Simulation summary

MnFe8Pt in Cmmm was studied in PET-OMat-S (machine-learned potential), where its cell volume per atom equals 12.3 Å3/atom.
FePd4Au in Pmmm, #47 (↑↓↑↓ spin order) was studied in PBEsol, where its magnetic moment equals 0.00 μB/atom.
Within MACE-MPA-0 (machine-learned potential), YSc2S3 in P-3m1 (-3% uniaxial strain along [11-20]) is found to have a strain energy of 5.946 meV atom⁻¹ and a uniaxial normal stress (compression negative) of -3.467 GPa.
Within r2SCAN+D3(BJ), trigonal Se in P3_121, #152 (ε_[11-20] = +3%, uniaxial) (remark: without LO-TO splitting) is found to have a highest optical phonon frequency at Γ of 237 cm⁻¹. Experimentally, unstrained Se (chain-structured selenium, P3121) has a highest zone-centre phonon of 236 cm⁻¹ (powder, Raman spectroscopy).
Within HSE06, LaLi3Al2 in P6/mmm, #191 (ε_[11-20] = +1%, uniaxial) is found to have a cell volume per atom of 20.8 Å3/atom.
Ga3Se3S in R-3m, #166 was studied in TM, where its cell volume per atom equals 21.2 Å3/atom.
Within PBEsol, La2Pt3Cd3 in Amm2, #38 is found to have an electronic DOS in a window of about ±0.2 eV centered on the Fermi energy of 0.599 states/eV per atom.
CTe2 in Pnma, #62 was studied in r2SCAN+D4+SOC, where its calculated E_g (direct) equals 1.293 eV.
TiSnS2Se2 in Cm (-1.6% uniaxial strain along [010]) was studied in HISS, where its electronic DOS in a window of about ±0.2 eV centered on the Fermi energy equals 0.097 states/eV per atom.
Within r²SCAN, TiMoN in I41md (+2% uniaxial strain along [110]) is found to have an electronic DOS in a window of about ±0.2 eV centered on the Fermi energy of 0.694 states/eV per atom, a strain energy of 4.297 meV atom⁻¹ and a uniaxial normal stress (compression negative) of 5.897 GPa.
Within PBEsol+D3, CSe2 in P42/mnm (started as P41212) is found to have a calculated bandgap energy of 2.57 eV.
Within LAK, Zn3Se2Te in I-4m2, #119 is found to have a photon energy at which the absorption coefficient reaches 10 μm⁻¹ of 3.124 eV, a reflectance at 589 nm of 22.81 %, a refractive index n (λ = 589 nm) of 2.816, an optical constant k at λ = 589 nm of 0.177, a refractive index n (λ = 193 nm) of 1.772 and an optical constant k at λ = 193 nm of 2.125.
YSc2AlC in P4/mmm, #123 was studied in PBEsol, where its K_0 equals 98 GPa.
Zn2SeTe in P3m1 was studied in Stillinger-Weber (force field), where its cell volume per atom equals 25.6 Å3/atom.
Within PBEsol, TiMnRuAl in F-43m (spins parallel) is found to have a cell volume per atom of 13.3 Å3/atom.
Within r²SCAN, MgLa2 in I4/mmm, #139 is found to have a cell volume per atom of 33.3 Å3/atom.
CrFe5Ga2 in I4/mmm, #139 was studied in PBEsol, where its elastic stiffness c13 equals 190.1 GPa, its elastic stiffness c33 equals 289.7 GPa, its elastic stiffness c44 equals 136.7 GPa, its largest atomic spin magnetic moment equals 2.314 μB, its ν_VRH equals 0.315 and its aggregate compressional wave velocity V_P equals 6.290 km/s.
Ag6Si in P4/mmm, #123 was studied in r²SCAN, where its lowest optical phonon frequency at Γ (imaginary shown as negative) equals 77.00 cm⁻¹.
Within HSE06+BSE, NO2 in P-1 (at 6 GPa) is found to have an E_b (lowest direct exciton) of 2.933 eV.
Within mBJ, CoPS in P2_1/c, #14 is found to have an effective mass of electrons of 1.51 m_e.
RhO2 in R-3m, #166 (at the lattice parameters of CoO2) was studied in MS-B86bl, where its electronic DOS in a window of about ±0.2 eV centered on the Fermi energy equals 0.525 states/eV per atom, its average Fermi velocity equals 1.372 10⁵ m/s, its spin polarization near E_F equals -46.14 % and its largest atomic spin magnetic moment equals 0.622 μB.
Within rev-vdW-DF2, C2N2Te2 in P2_12_12_1, #19 (pressure: 4 GPa) is found to have a calculated bandgap energy of 1.59 eV.
Within HSE06, V2WO8 in P1, #1 (P1-type order, 30% pairs of dissimilar atoms) is found to have a calculated bandgap energy of 2.32 eV.
Within HSE12s+SOC, LiAgPb2S3 in Cm is found to have a calculated E_g (direct) of 1.764 eV and a hole effective mass m_h* harmonically averaged over directions of 0.600 m_e.
Within PBEsol, Zr4PSe5 in C2/m, #12 is found to have a heat of formation of -1.42 eV/atom.
Ti3MoSi4 in Pmmm, #47 was studied in PET-MAD-S 1.6 (machine-learned potential) (remark: without LO-TO splitting), where its highest optical phonon frequency at Γ equals 423 cm⁻¹.
Within PBEsol, MoAu5 in P2/m, #10 is found to have a transverse sound velocity v_t of the polycrystalline aggregate of 1.462 km/s and a Debye temperature from elastic constants of 192.1 K.
Nb4W5Mo in P4/mmm was studied in PET-OMat-S (machine-learned potential), where its elastic stiffness c44 equals 59.73 GPa, its ν_VRH equals 0.359, its aggregate compressional wave velocity V_P equals 4.958 km/s, its transverse sound velocity v_t of the polycrystalline aggregate equals 2.328 km/s and its Debye temperature from elastic constants equals 304.1 K.
Nb6Ni3Pt in Amm2 (at 8 GPa) was studied in SG4, where its cell volume per atom equals 14.5 Å3/atom.
Within AM05, La3Cr2N6 in I4/mmm (no spin) is found to have an electronic DOS in a window of about ±0.4 eV centered on the Fermi energy of 0.666 states/eV per atom.
L1₂-ordered Pt3Ag (ε = +1% along [110], all other strain components zero) was studied in PET-OMAD-S (machine-learned potential), where its strain energy equals 1.482 meV atom⁻¹ and its uniaxial normal stress (compression negative) equals 3.073 GPa.
AcCd2BiO6 in R3, #146 (R3-type order, 50% pairs of dissimilar atoms) was studied in MACE-MPA-0 (machine-learned potential), where its cell volume per atom equals 15.2 Å3/atom.